ordered In0.5Ga0.5N (space group P3m1), +1% biaxial strain in the (0001) plane | GFN1-xTB (tight binding) | volume 15.2 Å³ per atom
HfVTi2O8 (space group Cmmm) | GGA-PBEsol | volume 10.7 Å³ per atom
MoWS4 (space group P21/c), at 5 GPa | r²SCAN (remark: doubtful) | volume 17.1 Å³ per atom
InGa2Al3N6 (space group Cm), +0.5% uniaxial strain along [001] | r²SCAN | volume 11.6 Å³ per atom
AlB2N3 (space group Cm) | LDA | volume 8.8 Å³ per atom
GeSn4S2Te3 (space group I4mm), at 0.5 GPa | GGA-PBEsol | volume 27.2 Å³ per atom
zinc-blende AlP (space group F-43m), -4.5% uniaxial strain along [110] | GFN1-xTB (tight binding) | volume 21.0 Å³ per atom
Ga4As (space group P-43m) | rev-vdW-DF2 | volume 22.1 Å³ per atom
MgCdZn2O4 (space group P3m1), at 16 GPa | MACE-MPA-0+D3(BJ) (machine-learned potential) | volume 11.8 Å³ per atom
ordered W0.4Mo0.6 (space group R-3m) | GGA-PBEsol | volume 15.8 Å³ per atom
Cs2FCl (space group R-3m) | GGA-PBEsol | volume 32.7 Å³ per atom
Au3Cu5Sn8 (space group Pm), +2% uniaxial strain along [001] | GGA-PBEsol | volume 20.0 Å³ per atom
SiO2 (space group P1) | GGA-PBE | volume 17.5 Å³ per atom [experimental value: volume = 14.74 Å³/atom (diffraction)]
wurtzite GaN (space group P63mc) | r²SCAN+D4 | volume 11.3 Å³ per atom [experimental value: volume = 11.52 Å³/atom (diffraction)]
L11 NiCu (space group R-3m), -0.8% uniaxial strain along [1-100] | EAM (force field) | volume 11.4 Å³ per atom
In2GaNAs2 (space group P3m1), at 1.5 GPa | GGA-PBE | volume 22.8 Å³ per atom